DFT results

* cubic spinel Ga2ZnO4, neutral Zn-site vacancy, 28-atom simulation cell: revPBE+D3 theoretical widest gap near the Fermi level 2.636 eV, theoretical gap between filled and empty levels 0.000 eV
* Ga3AlAs2Sb2 in P3m1: SevenNet-0+D3(BJ) (machine-learned potential) elastic constant C44 15.56 GPa, Poisson's ratio (Hill average) 0.345, Vickers hardness (empirical estimate) 2.874 GPa, longitudinal speed of sound in a polycrystal 3.962 km/s, transverse speed of sound in a polycrystal 1.928 km/s, elastic Debye temperature 219.0 K
* monoclinic GaInSb2 in No. 8, (010) face, 5.8 Å thick film: DFT (PBE) (remark: doubtful) density of states within about 0.2 eV of the Fermi level 0.409 states/eV per atom
* monoclinic Pb5S2Se3 in No. 12, neutral S-site vacancy, 30-atom simulation cell: DFT (r2SCAN) mean outward shift of the defect site's first shell of neighbours -0.024 Å, largest shift of a host atom 0.087 Å
* Pd2Si in P-62m, (10-10) surface, 16.7 Å film: DFT (r2SCAN) (remark: doubtful: it includes the strain energy of another functional's geometry) surface energy 1.56 J/m2
* tetragonal MnLa2Sb4 in No. 115: DFT (r2SCAN) lattice constant a 4.456 Å, lattice constant c 10.39 Å
* zinc-blende CdSe in No. 216, neutral Se on the Cd site, 32-atom simulation cell: HSE06@PBE theoretical widest gap near the Fermi level 1.220 eV, theoretical gap between filled and empty levels 1.220 eV; vs expt.: undoped CdSe (sphalerite, F-43m): band gap = 1.7 eV (300 K, direct)
* tetragonal Rb2ClI in No. 123, Se substituting for Cl, substituted fraction x = 1/8: HSE06@PBE theoretical widest gap near the Fermi level 2.820 eV, theoretical gap between filled and empty levels 1.608 eV, net spin moment of the cell 1 μB, largest spin moment on one atom 0.312 μB
* orthorhombic SnGeSi4 in No. 44, (010) face, H-terminated 18.0 Å slab: DFT (r2SCAN) electron affinity 3.62 eV
* rhombohedral SnGeSSe in No. 160, neutral Sn-site vacancy, 28-atom cell, μi = μi(pure element): SevenNet-l3i5 (machine-learned potential) defect formation energy 0.45 eV
* hexagonal Fe2As in No. 189: DFT (PBE) theoretical band gap 0.00 eV; vs expt.: Fe2As (P4/nmm): band gap = 0 eV (metallic, no gap)
* Sb2Se3 in Pnma, sheet, 1 layer: PBE+rVV10L theoretical band gap 0.78 eV; vs expt.: bulk Sb2Se3 (orthorhombic, Pnma): band gap = 1.2 eV (0 K, approximate)
* hexagonal Nb4TaN5 in No. 187, C substituting for N (site 3 of 3), 5% C-doped: r²SCAN+SOC density of states within about 0.4 eV of the Fermi level 0.199 states/eV per atom
* rhombohedral Zn2CdMg2S5 in No. 160, (11-20) face, 5.9 Å thick film: DFT (PBE) (remark: doubtful: it includes the strain energy of another functional's geometry) surface energy 0.45 J/m2
* AlNbO4 in Pnc2, (010) surface, 4.6 Å film: DFT (LDA) (remark: doubtful: it includes the strain energy of another functional's geometry) surface energy 1.73 J/m2
* hcp Li, neutral monovacancy, 48-atom simulation cell: DFT (PBE) density of states within about 0.4 eV of the Fermi level 0.442 states/eV per atom
* rhombohedral Si5CGe4 in No. 160: MACE-MPA-0 (machine-learned potential) shear modulus (Hill average) 37.70 GPa, Young's modulus (Hill average) 97.57 GPa, elastic constant C11 133.7 GPa, elastic constant C12 57.73 GPa, elastic constant C13 45.16 GPa, elastic constant C33 147.8 GPa
* ZrTiN2 in P4/mmm, (110) surface, 8.9 Å film: DFT (r2SCAN) work function 2.16 eV
* monoclinic Ge9Sn in No. 8: GFN1-xTB (tight binding) volume 25.1 Å³/atom
* YSi2TaO8 in I-4, neutral Si vacancy (site 1 of 2), 24-atom cell: DFT (r2SCAN) net spin moment of the cell 4 μB, largest spin moment on one atom 0.672 μB
* tetragonal LiNaH2 in No. 123: vdW-DF-cx volume 11.6 Å³/atom
* AuGaTe2 in R3m: DFT (PBE) (remark: doubtful) mean Fermi velocity 4.361 10⁵ m/s
* rhombohedral SnPS3 in No. 148, two-dimensional crystal, 2L: HSE06@PBE ionization energy 6.10 eV
* tetragonal CuYAs2 in No. 129, (100) face, 7.7 Å thick film: DFT (r2SCAN) mean distance to the nearest neighbour 2.533 Å, distance between the film's outermost nuclei 6.445 Å, shortest distance between two atoms 2.331 Å
* rhombohedral YNaS2 in No. 166, (11-20) face, 5.9 Å thick film: DFT (r2SCAN) ionization energy 4.71 eV
* monoclinic NiRuGe2 in No. 4: DFT (PBEsol) shortest distance between two atoms 2.411 Å
* monoclinic W3S5Se in No. 8: HSE06@PBE theoretical widest gap near the Fermi level 1.336 eV, theoretical gap between filled and empty levels 1.336 eV
* rhombohedral ZnHg4SeTe4 in No. 160, (11-20) face, 9.0 Å thick film: DFT (r2SCAN) ionization energy 5.21 eV
* In6SbP3As2 in P3m1: DFT (LDA) energy of formation -0.16 eV/atom
* monoclinic Sn2GeSi3N8 in No. 6, neutral N-site vacancy (site 8 of 8), 28-atom simulation cell: DFT (PBE) mean outward shift of the defect site's first shell of neighbours -0.013 Å, largest shift of a host atom 0.145 Å
* orthorhombic SnO in No. 31, neutral Sn-site vacancy, 32-atom supercell at +2.4% (010) epitaxial strain: DFT (r2SCAN) theoretical widest gap near the Fermi level 1.946 eV, theoretical gap between filled and empty levels 0.000 eV; vs expt.: undoped SnO (P4/nmm): band gap = 0.7 eV
* tetragonal NaRbHI in No. 99: PET-OMat-S+D3(BJ) (machine-learned potential) energy of formation -0.88 eV/atom